Calculated properties

At the HISS level, Mn3ReGa4Si4 (I4mm) shows a computed energy band gap of 2.03 eV. According to LDA, CuAgZnSnS4 (I-4) has a computed energy band gap of 0.16 eV. When CuAgZnSnS4 (I-4) is measured, the band gap is 1.57 eV (film, reflectance). At the r2SCAN+D3(BJ)-ATM level, beta-Lu2Si2O7 shows a computed energy band gap of 5.33 eV. Measurements on it find an optical gap of 7.15 eV (10 K, exciton peak in synchrotron VUV luminescence excitation). At the PBE0 level, InGaB3P5 (Cm) shows a computed energy band gap of 1.49 eV. At the HISS+SOC level, AgZnGaSe3 (Cm) shows a computed energy band gap of 1.50 eV. At the LDA level, BaNb2F6 (P-31m) shows a computed energy band gap of 0.29 eV. At the HSE06 level, CaGa2B2O7 (R32) (at 2 GPa) shows a computed energy band gap of 5.86 eV. According to HSE06, TaRuSb (F-43m) has a computed energy band gap of 1.32 eV. At the optB88-vdW level, MgHfAu2 (Fm-3m) (on the lattice of MgHfPd2) shows a computed energy band gap of 0.00 eV. According to WC, TiPtSi (P-62m) has a computed energy band gap of 0.00 eV. At the PBEsol level, VMo3 (Fm-3m) shows a computed energy band gap of 0.00 eV. At the HSE06 level, CsMg4PAs2 (P4/mmm) (+2% biaxial strain in the (100) plane) shows a computed energy band gap of 1.99 eV. According to DD-r2SCANH, Ga3AlPAs3 (Pmm2) (+1.5% uniaxial strain along [010], other dimensions held) has a computed energy band gap of 1.75 eV. According to r2SCAN+D3(BJ), Sb2S3 (P21/c) has a computed energy band gap of 1.81 eV. In the lab, Sb2S3 (orthorhombic, Pnma) shows a band gap of 1.7 eV (300 K). According to TPSSh, CsNaH2I4 (I422) has a computed energy band gap of 3.88 eV. At the r2SCAN+D3(BJ) level, 1T-TaSe2 (P-3m1) (+1% uniaxial strain along [1-100]) shows a computed energy band gap of 0.00 eV. As measured, unstrained TaSe2 (phase not stated) has a band gap of 0 eV (a metal, no gap).